First-principles data

- Y-Zn-In compound Y3ZnIn2 (P4/mmm): SG4 atomic volume 24.3 Å^3/atom
- lanthanum zirconium zinc antimonide LaZrZn2Sb2 (P-3m1): SevenNet-0 (machine-learned potential) atomic volume 24.3 Å^3/atom
- Ba6ZrTe3Se5 (Fmm2): DFT (PBEsol) atomic volume 38.0 Å^3/atom
- SiP (P-3m1), -0.5% biaxial strain in the (0001) plane: r2SCAN+D3(BJ) atomic volume 20.3 Å^3/atom; vs measured: unstrained SiP (Cmc21): volume = 20.64 Å³/atom (293 K, diffraction)
- W-Ga compound W2Ga (Fmmm): SG4 atomic volume 15.3 Å^3/atom
- Zn-Pt-Ga compound Zn3PtGa4 (P4/mmm): PET-OMat-S (machine-learned potential) atomic volume 16.6 Å^3/atom
- Ca2 In4 O3 S5 (Cm): DFT (PBEsol) atomic volume 19.1 Å^3/atom
- C1 Si3 (P3m1): r2SCAN+rVV10 atomic volume 14.7 Å^3/atom
- Ge2 Hf1 O7 Sn1 (C2): r2SCAN+D3(BJ)-ATM atomic volume 13.4 Å^3/atom
- ScHf2N3 (P-3m1): AM05 atomic volume 11.3 Å^3/atom
- ordered Sn0.5Ge0.5 (P3m1), +1.5% (11-20) biaxial strain: HISS atomic volume 28.5 Å^3/atom
- V-Ir-Mg compound V2Ir3Mg (P4/mmm): TM atomic volume 14.1 Å^3/atom
- C2 La2 O1 S1 (Cm): DFT-LDA atomic volume 19.9 Å^3/atom
- scandium gallium oxide Sc3GaO (Pm-3m): r2SCAN-L atomic volume 16.3 Å^3/atom
- C1 O1 V2 (I41/amd): DFT (r2SCAN) atomic volume 9.1 Å^3/atom
- Li-Rh-Sn compound LiRh2Sn (Fm-3m): hybrid DFT (HSE06) atomic volume 14.3 Å^3/atom
- wurtzite gallium monophosphide, -1.5% (11-20) biaxial strain: DFT-LDA atomic volume 19.7 Å^3/atom; vs measured: unstrained GaP (F-43m): volume = 20.24 Å³/atom (diffraction)
- ordered HfIn0.5Ga0.5 (P4/mmm): WC atomic volume 19.4 Å^3/atom
- ordered In0.75Ga0.25P0.75As0.25 (Pm): hybrid DFT (HSE06) atomic volume 24.9 Å^3/atom
- SnGe2N4 (Imma): DFT (PBEsol) atomic volume 11.0 Å^3/atom
- Al2 Ga2 N3 Sb1 (C2): DFT (r2SCAN) atomic volume 14.3 Å^3/atom
- V-Nb compound VNb4 (C2/m): r2SCAN+SOC atomic volume 17.1 Å^3/atom
- β-plumbic oxide (P42/mnm), +0.5% (110) biaxial strain: SG4 atomic volume 14.3 Å^3/atom; vs measured: unstrained PbO2 (P42/mnm): volume = 13.88 Å³/atom (diffraction)
- ZnAg (R-3m): DFT-LDA atomic volume 14.8 Å^3/atom; vs measured: ZnAg (Pm-3m): volume = 15.72 Å³/atom (diffraction)
- ordered SrS0.5Te0.5 (R-3m): hybrid DFT (HSE06) atomic volume 32.3 Å^3/atom
- Hf2 N2 S1 (P-3m1), at 4 GPa: DFT (PBEsol) atomic volume 13.6 Å^3/atom
- Zn2SnTe2Se2 (P2): PBEsol+U atomic volume 27.7 Å^3/atom
- Ga2AlP2As (P-3m1): DFT (r2SCAN) atomic volume 17.3 Å^3/atom
- yttrium zirconium antimonide YZrSb2 (R-3m): r2SCAN+SOC atomic volume 27.1 Å^3/atom
- La-Cu-In compound LaCuIn (P63/mmc): vdW-DF-C09 atomic volume 23.0 Å^3/atom
- MgP4 (P21/c), at 7.5 GPa: DFT (PBEsol) atomic volume 17.5 Å^3/atom; vs measured: MgP4 (P21/c) at ambient pressure: volume = 19.46 Å³/atom (diffraction)
- cobalt nickel boride CoNiB2 (Pmn21): vdW-DF3-opt1 atomic volume 7.7 Å^3/atom